First-principles data

Q: What does WC give for a (11$\bar{2}$0) slab of Ge$_{2}$Te$_{3}$ (space group #166) (6.1 Å film)?
A: The D(E) averaged from about 0.2 eV below to about 0.2 eV above E$_{F}$ is 0.419 states/eV per atom.

Measurements on bulk GdNbO4 (monoclinic fergusonite, C2/c) find a band gap of 4.93 eV (powder, UV-vis diffuse reflectance).
Task: estimate the HISS result for a (101) slab of scheelite gadolinium niobate (14.2 Å film) (remark: doubtful: the cells may differ in a second way, such as a distortion that only some of them made, so their differences needn't come from the stated change).
Answer: calculated band gap E$_{g}$ 5.88 eV

Task: estimate the HSE03 result for the neutral point defect V$_{\mathrm{Zr}}$ (site 2 of 2) in ZrMoN$_{2}$ (space group #148) (48-atom cell).
Answer: D(E) averaged from about 0.4 eV below to about 0.4 eV above E$_{F}$ 0.289 states/eV per atom

Q: What does r2SCAN+SOC give for the point defect Nb$_{\mathrm{Zr}}$ in Zr$_{3}$Au$_{3}$Cu$_{2}$ (space group #189) (1 in 9)?
A: The D(E) averaged from about 0.4 eV below to about 0.4 eV above E$_{F}$ is 0.784 states/eV per atom.

Task: estimate the DFT (r2SCAN) result for the (010) surface of W2Mo2Co (space group Cm) (4.7 Å film).
Answer: D(E) averaged from about 0.2 eV below to about 0.2 eV above E$_{F}$ 0.867 states/eV per atom, spin polarisation in the vicinity of the Fermi level -4.23 % and maximum local spin moment 1.823 Bohr magnetons

Task: estimate the DFT-LDA result for the neutral point defect Te$_{\mathrm{i}}$ in Ge$_{6}$SSe$_{4}$Te (space group #1) (24-atom cell, from the pure elements) (remark: doubtful: it includes the strain energy of another functional's geometry).
Answer: E$_{form}$ 2.82 eV

Q: What does BEEF-vdW give for the neutral point defect Pt$_{\mathrm{Hf}}$ (next to 1 S and 5 Se) in a sheet of Hf$_{2}$Pt$_{3}$S$_{7}$Se$_{3}$ (30-atom cell) (remark: doubtful)?
A: The ionization energy is 5.90 eV.

Task: estimate the optB88-vdW result for a (101) slab of TaSn$_{2}$ (space group #140) (8.6 Å film).
Answer: vacuum work function 4.53 eV

Q: What does hybrid DFT (HSE06) give for Ni3AuIn8 (space group Ibam)?
A: The D(E) averaged from about 0.4 eV below to about 0.4 eV above E$_{F}$ is 0.366 states/eV per atom.

Task: estimate the DFT (r2SCAN) result for the neutral point defect Te$_{\mathrm{i}}$ in ordered ZnSe$_{0.6}$Te$_{0.4}$ (space group #160) (40-atom cell, from the pure elements).
Answer: E$_{form}$ 3.00 eV

Q: What does DFT (r2SCAN) give for the point defect I$_{\mathrm{Te}}$ in Cs$_{2}$PbTe$_{2}$ (space group #15) (1 in 12)?
A: The ΔE$_{sub}$ is -0.33 eV.

Task: estimate the SCAN+rVV10 result for C substituting for N in HfMoN (space group P3m1) (1 in 9).
Answer: D(E) averaged from about 0.4 eV below to about 0.4 eV above E$_{F}$ 0.350 states/eV per atom